monoclinic HfPtSe4 (C2/m, no. 12), nanosheet, layer count 1 / LDA / calculated band gap 0.60 eV
tetragonal InGaBi2 (P42/nmc, no. 137) / PBE / calculated band gap 0.00 eV
AlN (P-6m2) / HSE06@PBE / calculated band gap 3.00 eV; vs experiment: AlN (wurtzite, P63mc): band gap = 6.0 eV (300 K)
Sb, (0001)-oriented film, approximately 15 Å thick, with Bi on the outermost Sb sites / HSE06 (remark: doubtful: the step to a band edge, which was taken from another method's bands, may not hold here) / calculated band gap 0.00 eV
cubic WAl12 (Im-3, no. 204), (001) face, film 11.3 angstroms in thickness / PBE / calculated band gap 0.00 eV
luzonite AlGa3As4 / GW (G0W0@PBEsol) / calculated band gap 1.24 eV; vs experiment: Ga0.75Al0.25As (alloy, F-43m): band gap = 1.81 eV (film, 300 K, direct, reflectivity)
monoclinic Ti5NbN6 (C2/m, no. 12), (100) face, film 19.1 angstroms in thickness / PBEsol / calculated band gap 0.00 eV
Si2GeSn (R3m), (11-20) surface, 4.1 Å film, hydrogen-capped / LDA / calculated band gap 1.99 eV
monoclinic W2MoS3Se3 (Cm, no. 8), nanosheet, 2 layers thick / r2SCAN+D3(BJ) / calculated band gap 1.28 eV
trigonal ScCuS2 (P3m1, no. 156), (11-20) face, film 7.5 angstroms in thickness / HSE06 / calculated band gap 2.56 eV; vs experiment: bulk ScCuS2 (P3m1): band gap = 1.8 eV (optical absorption)
InGaP2 (Amm2) / PBE+D3 / calculated band gap 1.01 eV; vs experiment: Ga0.5In0.5P (alloy, F-43m): band gap = 1.9 eV (298 K, direct, random alloy (disordered Ga/In))
Zr2AlN MAX phase, (10-10) face, film 8.4 angstroms in thickness / AM05 / calculated band gap 0.00 eV
scheelite HfGeO4, (001) face, film 10.5 angstroms in thickness / PBE / calculated band gap 3.65 eV
tetragonal Ga2Ta3 (P4/mbm, no. 127), (100) face, film 6.8 angstroms in thickness / RPBE / calculated band gap 0.00 eV
orthorhombic SnGe2N4 (Imma, no. 74) / r2SCAN+D3(BJ) / calculated band gap 1.18 eV
hexagonal Nb2MoCN2 (P-6m2, no. 187), (11-20) face, film 5.9 angstroms in thickness / r2SCAN / calculated band gap 0.00 eV
rhombohedral CdHgSSe (R3m, no. 160) / r2SCAN / calculated band gap 0.21 eV
rhombohedral InGaS3 (R3c, no. 161) / PBE / calculated band gap 0.42 eV; vs experiment: InGaS3 (P61): band gap = 2.73 eV (imaging spectroscopic ellipsometry)
orthorhombic CsI3 (Pnma, no. 62), (010) face, film 17.0 angstroms in thickness / SCAN / calculated band gap 2.06 eV; vs experiment: bulk CsI3 (Pnma): band gap = 1.79 eV (single crystal)
monoclinic Si6CSn2Ge3 (Cm, no. 8) / r2SCAN / calculated band gap 0.00 eV
orthorhombic SnSO4 (Pnma, no. 62), nanosheet, 2 layers thick / LDA / calculated band gap 3.78 eV
Al4Ga2Te3Se3, nanosheet / PBEsol+D3(BJ) / calculated band gap 1.44 eV
trigonal In2AlSb3 (P3m1, no. 156), (11-20) face, film 9.1 angstroms in thickness / r2SCAN / calculated band gap 1.07 eV
trigonal Al2GaP2As (P3m1, no. 156) / r2SCAN / calculated band gap 1.56 eV
Hf2CN (P-3m1), (10-10) surface, 5.5 Å film / PBE / calculated band gap 0.00 eV
hexagonal-diamond Ge (P63/mmc, no. 194), (11-20) face, 10.0-Å-thick slab passivated with hydrogen / HSEsol / calculated band gap 1.71 eV
In3GaP4 (P-43m) / HSE06@PBE / calculated band gap 1.60 eV; vs experiment: In0.75Ga0.25P (P63mc): band gap = 1.6 eV (nanostructure, 10 K, photoluminescence assigned to band-to-band emission)
rhombohedral Mg2AsI (R3m, no. 160) / HSE06 / calculated band gap 1.41 eV
w-BN, (10-10) face, film 6.6 angstroms in thickness / LDA / calculated band gap 4.33 eV; vs experiment: bulk BN (phase not stated): band gap = 6.4 eV (300 K, indirect)
monoclinic Zn3CdTeSe2S (Cm, no. 8) / rSCAN / calculated band gap 1.30 eV
monoclinic LaYNb2O8 (C2, no. 5) / HSE06@PBE / calculated band gap 5.63 eV
M'-type YTaO4 / PBE / calculated band gap 4.04 eV; vs experiment: optical gap = 5.1 eV (at an unstated temperature, from absorption and luminescence, on a powder)